Computed values

HSE06 predicts that monoclinic zinc succinate (C2/c) has a theoretical band gap of 6.9 eV. HSE06 gives BaS (P63/mmc) a theoretical band gap of 2.8 eV. When BaS (Fm-3m) is measured, the band gap is 4.0 eV. HSE06 predicts that monoclinic Cs3CeBi2S6 (C2/m) has a theoretical band gap of 2.8 eV. r²SCAN+U predicts that monoclinic KCo2ScF8 (C2/m) has a theoretical band gap of 4.2 eV. HSE06 predicts that monoclinic Fe2Ni2Pd2Pt (C2/m) has a theoretical band gap of 0.0 eV. r²SCAN+U+rVV10 gives triclinic RbCu2SnCl8 (P-1) a theoretical band gap of 0.4 eV. HSE06 predicts that LiPbGaF6 (P312) has a theoretical band gap of 6.5 eV. HSE06 gives BaGeSiS4 (P21/m) a theoretical band gap of 3.4 eV. r2SCAN gives BaPdAg2In (Imm2) a theoretical band gap of 0.0 eV. HSE06 gives tetragonal HgTlAt (P4/nmm) a theoretical band gap of 0.7 eV. r2SCAN gives ScZnIn2 (P4/mmm) a theoretical band gap of 0.0 eV. r2SCAN predicts that La2Au9Zn3 (C222) has a theoretical band gap of 0.0 eV. r2SCAN gives Th3Al2C2 (I4/mmm) a theoretical band gap of 0.0 eV. r2SCAN predicts that cubic HfNbMnCo (F-43m) has a theoretical band gap of 0.0 eV. GW (G₀W₀@r²SCAN) gives Ga2Al4O9 (P-3c1) a theoretical band gap of 7.8 eV. HSE06 predicts that triclinic AuPSe4 (P-1) has a theoretical band gap of 1.6 eV. r2SCAN gives monoclinic K2Er4Cu4S9 (C2/m) (remark: 4f levels left out) a theoretical band gap of 1.1 eV. HSE06 predicts that orthorhombic tantalum ditelluride (Pnma) has a theoretical band gap of 0.0 eV. Measurements on TaTe2 (C2/m) find a band gap of 0 eV (metallic, no gap). r²SCAN+rVV10 predicts that triclinic C21H28N2O6 (P1) has a theoretical band gap of 2.7 eV. HSE06 predicts that trigonal LaRhSbO6 (P312) has a theoretical band gap of 1.7 eV. HSE06 predicts that hexagonal WMoTe2S2 (P-6m2) has a theoretical band gap of 0.1 eV. r2SCAN predicts that trigonal Sr2ZnH6 (P-3m1) has a theoretical band gap of 1.5 eV. r2SCAN gives Ca3Mg (P63/mmc) a theoretical band gap of 0.0 eV. HSE06 predicts that triclinic C24H12B2N4S4 (P-1) has a theoretical band gap of 1.2 eV. HSE06 gives PbPaNS2 (P4/nmm) a theoretical band gap of 1.2 eV. HSE06 gives α-sodium antimony disulfide a theoretical band gap of 1.6 eV. In experiments on it, the optical gap is 1.73 eV (at room temperature, by diffuse reflectance, on a powder). HSE06 predicts that tetragonal YAgS2 (P-42_1m) has a theoretical band gap of 2.2 eV. r2SCAN predicts that monoclinic LaPdGa11 (C2/m) has a theoretical band gap of 0.0 eV. r2SCAN gives rhombohedral BaNi3 (R-3m) a theoretical band gap of 0.0 eV. r²SCAN+rVV10 gives Fr5InCl6 (C2/m) a theoretical band gap of 4.1 eV. r2SCAN predicts that tetragonal Sr3Ca12Y (P4/mmm) has a theoretical band gap of 0.0 eV. HSE06 gives monoclinic CuPuBr5 (C2/c) a theoretical band gap of 0.6 eV.